DFT results

| formula | symmetry | case | functional | remark | result | measured |
|---|---|---|---|---|---|---|
| AgIn2 | P63/mmc | - | HSEsol | - | mean atomic volume 21.6 Å³ per atom | AgIn2 (I4/mcm): volume 22.17 Å³/atom (diffraction) |
| tetragonal ordered LiCl0.5Br0.5 | P-4m2, no. 115 | P = 2 GPa | r2SCAN+D3(BJ) | - | ε(0) 4.2 | - |
| monoclinic Mg4NbPN6 | Cm, no. 8 | - | r²SCAN | without LO-TO splitting | highest phonon wavenumber at q = 0 (without LO–TO splitting) 926 cm⁻¹ | - |
| tetragonal CaRhSi | P4/nmm, no. 129 | - | HSE | without LO-TO splitting | highest phonon wavenumber at q = 0 (without LO–TO splitting) 355 cm⁻¹ | - |
| rhombohedral ScTl2InCl6 | R3, no. 146 | +1.5% [1-100] uniaxial strain | HSE | - | theoretical E_gap 3.67 eV | - |
| hexagonal TiTe2 | P63mc, no. 186 | biaxial ε_∥ = +3%, (0001) plane | LDA | - | theoretical E_gap 0.00 eV | unstrained TiTe2 (P-3m1): band gap 0 eV (metallic, no gap) |
| BaCaIn2N2 | Imma | - | HSE | - | theoretical E_gap 0.00 eV | - |
| MgHg4SeTe4 | Imm2 | - | GGA-PBEsol | without LO-TO splitting | highest phonon wavenumber at q = 0 (without LO–TO splitting) 263 cm⁻¹ | - |
| monoclinic Ca2ZnIn3 | Cm, no. 8 | - | r²SCAN | - | resistivity ρ at 300 K 32.3 uOhm cm | - |
| orthorhombic Sr2Ag2Al | Immm, no. 71 | - | HSE | - | formation energy -0.27 eV per atom | - |
| rhombohedral ordered Hg0.2Zn0.8Te | R3m, no. 160 | P = 0.5 GPa | HSE | - | theoretical lowest direct band-gap energy E_dir 1.319 eV | - |
| orthorhombic Hf2PdSi2 | Immm, no. 71 | - | r²SCAN | - | mean atomic volume 16.5 Å³ per atom | - |
| cubic Cs2KRhCl6 | Fm-3m, no. 225 | - | HISS+SOC | - | theoretical lowest direct band-gap energy E_dir 4.269 eV | - |
| rhombohedral Ba3Sc4O9 | R-3, no. 148 | - | MACE-MPA-0 (machine-learned potential) | - | Voigt–Reuss–Hill shear modulus 62.25 GPa; Young's modulus (Voigt–Reuss–Hill average) 159.2 GPa; elastic tensor component C11 227.6 GPa; elastic tensor component C12 79.98 GPa; elastic tensor component C13 50.25 GPa; elastic tensor component C33 264.8 GPa | - |
| In2Ga2AlAs5 | I-4m2 | - | GGA-PBEsol | - | mean atomic volume 24.8 Å³ per atom | - |
| monoclinic K2CdBr2Cl2 | C2/m, no. 12 | biaxial ε_∥ = -2.25%, (001) plane | DD-r2SCANH | - | theoretical E_gap 6.38 eV | - |